First-principles data

tetragonal WMoNi₂ [P4/mmm] by DFT-r2SCAN -> N(E) within ~0.2 eV of E_F 0.953 states/eV per atom, G_H 102.7 GPa, Hill Young's modulus E_H 272.9 GPa, C11 485.9 GPa, C12 127.3 GPa, C13 204.8 GPa
tetragonal WPd₃Cu₂ [P4/mmm], -1% (001) biaxial strain by HSE03 -> N(E) within ~0.2 eV of E_F 0.440 states/eV per atom
monoclinic Zr₂S₃ [C2/m], -1.5% strain applied along the [100] axis by AM05 -> N(E) within ~0.2 eV of E_F 0.469 states/eV per atom
monoclinic Ga₆TeSSe [Cm] by DFT-PBEsol -> N(E) within ~0.2 eV of E_F 0.301 states/eV per atom
Ta3Ni [Pm-3n], on the lattice of Ta3Ru by LDA (VWN) (remark: doubtful: the average over energy may be far from the value at the Fermi level itself, and can even change the other way) -> N(E) within ~0.2 eV of E_F 1.032 states/eV per atom
orthorhombic Ti₂MoGe₆ [C222] by DFT-HSE06 -> N(E) within ~0.2 eV of E_F 0.243 states/eV per atom
In2O [R-3m] by DFT-r2SCAN -> N(E) within ~0.2 eV of E_F 0.187 states/eV per atom
monoclinic Re₂O₂BrCl₃ [C2] by r2SCAN+rVV10 -> N(E) within ~0.2 eV of E_F 0.383 states/eV per atom
tetragonal CoCuAl₂ [I4/mmm], +2% strain applied along the [110] axis by TM -> N(E) within ~0.2 eV of E_F 0.487 states/eV per atom
AuZn5 [P-62m] by TPSS -> N(E) within ~0.2 eV of E_F 0.167 states/eV per atom
Ni3Cu7 [Cm] by DFT-HSE06 -> N(E) within ~0.2 eV of E_F 0.350 states/eV per atom
2H-NbS2 [P63/mmc], +2% uniaxial strain along [11-20], other dimensions held by r2SCAN+D3(BJ) -> N(E) within ~0.2 eV of E_F 0.920 states/eV per atom, E(ε) − E(0) 4.041 meV atom⁻¹, tension-positive uniaxial stress 3.546 GPa
CoCu2In4 [R-3m] by HISS -> N(E) within ~0.2 eV of E_F 0.277 states/eV per atom, spin polarisation of the electronic states near the Fermi level 18.10 %, largest local magnetic moment (spin contribution) 1.758 μ_B
Sc3AuGa3Ge2 [P-62m], on the lattice of Sc3NiGa3Ge2 by SG4 -> N(E) within ~0.2 eV of E_F 0.530 states/eV per atom
tetragonal ScRhSnAl₄ [P4/mmm], +0.5% (100) biaxial strain by SOGGA -> N(E) within ~0.2 eV of E_F 0.345 states/eV per atom, E(ε) − E(0) 0.597 meV atom⁻¹, mean in-plane stress σ_∥ (positive = tensile) 1.132 GPa
A15 Ta₃Au [Pm-3n], -2% (111) biaxial strain by DFT (LDA) -> N(E) within ~0.2 eV of E_F 1.391 states/eV per atom
Hf2Al2C [R-3m] by DFT-r2SCAN -> N(E) within ~0.2 eV of E_F 0.464 states/eV per atom
tetragonal Ni₃Ga [I4/mmm], -0.75% strain applied along the [110] axis by DFT-r2SCAN (remark: doubtful: the average over energy may be far from the value at the Fermi level itself, and can even change the other way) -> N(E) within ~0.2 eV of E_F 1.325 states/eV per atom
hexagonal TaCuSi [P6₃/mmc] by DFT-r2SCAN -> N(E) within ~0.2 eV of E_F 0.281 states/eV per atom, G_H 103.0 GPa, Hill Young's modulus E_H 264.2 GPa, C11 353.3 GPa, C12 158.4 GPa, C13 143.4 GPa
cubic Pb₂CrWO₆ [Fm-3m], +1.6% strain applied along the [110] axis by r2SCAN+rVV10 -> N(E) within ~0.2 eV of E_F 0.222 states/eV per atom, spin polarisation of the electronic states near the Fermi level -99.92 %, largest local magnetic moment (spin contribution) 2.587 μ_B
LuPd5Al2 [I4/mmm] by PBEsol+SOC -> N(E) within ~0.2 eV of E_F 0.253 states/eV per atom
trigonal WTiS₂Se₂ [P3m1] by rev-vdW-DF2 -> N(E) within ~0.2 eV of E_F 0.274 states/eV per atom
hexagonal SrGa₂ [P6/mmm], +1.5% strain applied along the [1-100] axis by DFT-PBEsol -> N(E) within ~0.2 eV of E_F 0.457 states/eV per atom, mean Fermi speed 5.392 10⁵ m/s, E(ε) − E(0) 1.951 meV atom⁻¹, tension-positive uniaxial stress 1.685 GPa
Fe2AlB2 [Cmmm], +3.6% shear strain between [100] and [001] by DFT-PBEsol -> N(E) within ~0.2 eV of E_F 0.510 states/eV per atom, spin polarisation of the electronic states near the Fermi level -11.30 %, largest local magnetic moment (spin contribution) 1.206 μ_B, E(ε) − E(0) 6.737 meV atom⁻¹, shear stress 6.727 GPa; vs measured: unstrained Fe2AlB2 (Cmmm): ordered moment 1.22 μB (for Fe, 5 K, SQUID saturation magnetization per Fe atom)
rutile TaO₂ [P4₂/mnm], ε = +2.25% along [100], all other strain components zero by LAK -> N(E) within ~0.2 eV of E_F 0.344 states/eV per atom
trigonal Zr₃S₂Se₂Te₂ [P-3m1], +1% (0001) biaxial strain by DFT (LDA) -> N(E) within ~0.2 eV of E_F 0.208 states/eV per atom
monoclinic LaYFe₂CGe₂ [Cm] by DFT-r2SCAN -> N(E) within ~0.2 eV of E_F 0.500 states/eV per atom
rock salt HfN by SOGGA11 -> N(E) within ~0.2 eV of E_F 0.299 states/eV per atom, mean Fermi speed 10.93 10⁵ m/s, G_H 189.1 GPa, Hill Young's modulus E_H 463.9 GPa, Poisson's ratio ν_H in the Hill approximation 0.227, longitudinal sound speed in the polycrystalline material 6.220 km/s; vs measured: shear modulus 202 GPa (cubic), Young's modulus 530 GPa (fcc), Poisson's ratio 0.25 (cubic)
rhombohedral Ag₂S₃ [R-3m] by DFT (LDA) -> N(E) within ~0.2 eV of E_F 0.443 states/eV per atom
CaCu2Ga [R-3m] by DFT-r2SCAN -> N(E) within ~0.2 eV of E_F 0.391 states/eV per atom, mean Fermi speed 7.649 10⁵ m/s, G_H 33.22 GPa, Hill Young's modulus E_H 84.86 GPa, C11 168.8 GPa, C12 56.93 GPa
monoclinic ZrTiTe₄ [P2/m] by mBEEF (remark: doubtful: the average over energy may be far from the value at the Fermi level itself, and can even change the other way) -> N(E) within ~0.2 eV of E_F 0.300 states/eV per atom
hexagonal Ta₄MgC₂As [P-6m2] by r2SCAN+SOC -> N(E) within ~0.2 eV of E_F 0.349 states/eV per atom